PBE predicts that a nanosheet of TiSnS4 (in the ZrSnS4 lattice) has a frequency of the lowest Γ-point optical mode (negative values denote imaginary frequencies) of -137.2 1/cm.
PBEsol gives TiTa (space group I41/amd) a volume per atom of 17.0 Å³ per atom.
r2SCAN predicts that Ti4V3N7 (space group C2/m) (+2% strain along [100], no Poisson relaxation) has a nearest-neighbor distance averaged over all atoms of 2.064 angstrom, a shortest N–X distance (X in the first shell) of 2.019 angstrom and a longest N–X distance (X = first-shell neighbor) of 2.203 angstrom.
PBEsol predicts that TiSiC2 (space group R3m) has a calculated minimum direct energy gap of 1.357 eV.
r2SCAN predicts that a nanosheet of PdNb2Te6 (-0.75% in-plane biaxial strain) has a density of states within about 0.2 eV of the Fermi energy of 0.257 states/eV per atom, a ΔE vs. the undeformed cell of 1.146 meV atom⁻¹ and a mean normal membrane stress (tension positive) of -0.494 N/m.
PW91 predicts that Cs2MoCdF6 (space group Fm-3m) has a density of states within about 0.2 eV of the Fermi energy of 0.767 states/eV per atom, a spin polarization near EF of 100 % and a largest atomic spin magnetic moment of 1.670 μ_B.
HSE06 gives a sheet of TiSn2S6 a calculated minimum direct energy gap of 1.854 eV.
LDA predicts that Ti4Co7Ge6 (space group Im-3m) has a density of states within about 0.4 eV of the Fermi energy of 0.683 states/eV per atom.
PET-OMat-S (machine-learned potential) predicts that ordered TiGa0.5Al0.5 (space group Cmmm) has an E_form of -0.44 eV atom⁻¹.
PBE predicts that periclase (magnesium oxide) ((001) in-plane biaxial strain of +0.8%) has a me* of 0.35 m0.
RPBE gives CuCrO2 (space group C2/m) a largest atomic spin magnetic moment of 2.698 μ_B. As measured, CuCrO2 (R-3m) has an ordered moment of 2.8 μB (single crystal, for Cr, 5 K, neutron diffraction).
HSE06 predicts that Mo3IrO8 (space group R-3) has a net magnetic moment μ of 0.42 μ_B/atom.
r2SCAN+rVV10 predicts that TiCrS4 (space group P-6m2) (remark: doubtful) has a calculated E_gap of 0.00 eV.
PBEsol gives Ba2Ag2PBi (space group P-6m2) (remark: doubtful) a density of states within about 0.2 eV of the Fermi energy of 0.085 states/eV per atom.
WC predicts that InCuO (space group Cmme) (remark: doubtful: it includes the strain energy of another functional's geometry) has an E_form of -0.43 eV atom⁻¹.
PBE gives SiC7 (space group P-43m) (remark: without LO-TO splitting) a highest Γ-point phonon frequency of 1211 1/cm.